TlNiCl3 (space group Pm-3m), transition: Néel
functional: r²SCAN+U+rVV10 fit to orders
Curie-Weiss temperature by the fit to orders: -627 K
magnon bandwidth by the fit to orders: 136 meV
magnon speed by the fit to orders: 56.9 km/s

Mn₂TiO₆ (space group P4₂/mnm), transition: Néel
functional: r²SCAN+U fit to orders
Curie-Weiss temperature by the fit to orders: -79 K

CsCoO2 (space group Cmce), transition: Néel
functional: r²SCAN+rVV10 fit to orders
Curie-Weiss temperature by the fit to orders: -273 K
magnon bandwidth by the fit to orders: 219 meV
magnon speed by the fit to orders: 50.0 km/s

MnTiO₃-I, transition: Néel
functional: r²SCAN+U fit to orders
Curie-Weiss temperature by the fit to orders: -126 K
magnon bandwidth by the fit to orders: 11 meV
magnon speed by the fit to orders: 3.4 km/s
measured: Curie-Weiss temperature -210 K (I, magnetic susceptibility), highest magnon energy 10.7 meV (at 2 K, by inelastic neutron scattering)

Ac₂CoMnO₆ (space group C2/m), transition: Curie
functional: r²SCAN+U fit to orders
Curie-Weiss temperature by the fit to orders: 495 K
magnon bandwidth by the fit to orders: 172 meV
spin-wave stiffness by the fit to orders: 222 meV Å²

Cr₂F₅ (space group C2/c), transition: Néel
functional: r²SCAN+U fit to orders
Curie-Weiss temperature by the fit to orders: -13 K
measured: Curie-Weiss temperature -95 K (from the magnetic susceptibility)

Mn₂TlSbTe (space group I4mm), transition: Néel
functional: r²SCAN fit to orders
Curie-Weiss temperature by the fit to orders: -1738 K
magnon bandwidth by the fit to orders: 116 meV
magnon speed by the fit to orders: 24.8 km/s

NiTeO₄ (space group P2₁/c), transition: Néel
functional: r²SCAN+U fit to orders
Curie-Weiss temperature by the fit to orders: -61 K
magnon bandwidth by the fit to orders: 18 meV
magnon speed by the fit to orders: 7.9 km/s

ordered NiBr₀.₅Cl₁.₅ (space group R-3m), transition: Curie
functional: r²SCAN+U fit to orders
Curie-Weiss temperature by the fit to orders: 59 K

BaSrCrF6 (space group Pmmm), transition: Néel
functional: r²SCAN+U fit to orders
Curie-Weiss temperature by the fit to orders: -135 K
magnon bandwidth by the fit to orders: 16 meV
magnon speed by the fit to orders: 10.5 km/s

CdFeF₆ (space group C2), transition: Curie
functional: r²SCAN+U fit to orders
Curie-Weiss temperature by the fit to orders: 36 K
magnon bandwidth by the fit to orders: 6 meV
spin-wave stiffness by the fit to orders: 26 meV Å²

NaFePdF₆ (space group P312), transition: Néel
functional: r²SCAN+U fit to orders
Curie-Weiss temperature by the fit to orders: 11 K
magnon bandwidth by the fit to orders: 8 meV
magnon speed by the fit to orders: 0.3 km/s

Mn₃TeCl₄ (space group P3m1), transition: Curie
functional: r²SCAN+U+rVV10 fit to orders
Curie-Weiss temperature by the fit to orders: -147 K
magnon bandwidth by the fit to orders: 31 meV

KNiCl3 (space group P63/mmc)
functional: r²SCAN+U+rVV10 fit to orders
Curie-Weiss temperature by the fit to orders: -40 K

ordered CrSBr₀.₅Cl₀.₅ (space group P3m1), transition: Curie
functional: r²SCAN+rVV10 fit to orders
Curie-Weiss temperature by the fit to orders: 546 K
magnon bandwidth by the fit to orders: 140 meV

Cr₂VWO₈ (space group Imm2)
functional: r²SCAN+U fit to orders
Curie-Weiss temperature by the fit to orders: 164 K
spin-wave stiffness by the fit to orders: 71 meV Å²

AlCr3O6 (space group P2), transition: Néel
functional: r²SCAN+U fit to orders
Curie-Weiss temperature by the fit to orders: -182 K
magnon bandwidth by the fit to orders: 57 meV
magnon speed by the fit to orders: 9.2 km/s

Ca₂TiReO₆ (space group P2₁/c), transition: Néel
functional: r²SCAN fit to orders
Curie-Weiss temperature by the fit to orders: -644 K

LiMnAs (space group P4/nmm), transition: Néel
functional: r²SCAN fit to orders
Curie-Weiss temperature by the fit to orders: -2353 K
magnon bandwidth by the fit to orders: 143 meV
magnon speed by the fit to orders: 42.1 km/s

Li₄CaZnFe₄O₁₀ (space group P1), transition: Curie
functional: r²SCAN fit to orders
Curie-Weiss temperature by the fit to orders: -1141 K
magnon bandwidth by the fit to orders: 153 meV

CoMnVN3 (space group Cm), transition: Néel
functional: r²SCAN fit to orders
Curie-Weiss temperature by the fit to orders: -1217 K

Cs₃CoFe₃O₈ (space group P1), transition: Curie
functional: r²SCAN+U fit to orders
Curie-Weiss temperature by the fit to orders: -2074 K

Mn2F5 (space group P-1)
functional: r²SCAN+U fit to orders
Curie-Weiss temperature by the fit to orders: 236 K
measured: Mn2F5 (phase not stated): Curie-Weiss temperature -45 K (magnetic susceptibility)

CdCoTe2 (space group Pmc21), transition: Néel
functional: r²SCAN+rVV10 fit to orders
Curie-Weiss temperature by the fit to orders: -639 K
magnon bandwidth by the fit to orders: 84 meV
magnon speed by the fit to orders: 38.2 km/s

Na₃Mo₂Br₉ (space group Cm), transition: Néel
functional: r²SCAN+U fit to orders
Curie-Weiss temperature by the fit to orders: -220 K

BaCrF₄ (space group R-3), transition: Curie
functional: r²SCAN+U fit to orders
Curie-Weiss temperature by the fit to orders: 84 K
magnon bandwidth by the fit to orders: 21 meV
spin-wave stiffness by the fit to orders: 34 meV Å²

Cs₃V₂Br₇ (space group Cmmm), transition: Néel
functional: r²SCAN+U fit to orders
Curie-Weiss temperature by the fit to orders: -415 K

FeVO₃ (space group R3c), transition: Néel
functional: r²SCAN+U fit to orders
Curie-Weiss temperature by the fit to orders: -894 K

NaMnInS₃ (space group R3m), transition: Néel
functional: r²SCAN fit to orders
Curie-Weiss temperature by the fit to orders: -803 K

Rb2HgPdF6 (space group P21/c), transition: Néel
functional: r²SCAN fit to orders
Curie-Weiss temperature by the fit to orders: -296 K
magnon bandwidth by the fit to orders: 57 meV
magnon speed by the fit to orders: 38.1 km/s

CsFeO₂ (space group P6₃mc), transition: Curie
functional: r²SCAN+U fit to orders
Curie-Weiss temperature by the fit to orders: -1525 K
magnon bandwidth by the fit to orders: 144 meV

CsVCl₃ (space group P6₃/mmc), transition: Néel
functional: r²SCAN+rVV10 fit to orders
Curie-Weiss temperature by the fit to orders: -778 K
magnon bandwidth by the fit to orders: 113 meV
magnon speed by the fit to orders: 50.4 km/s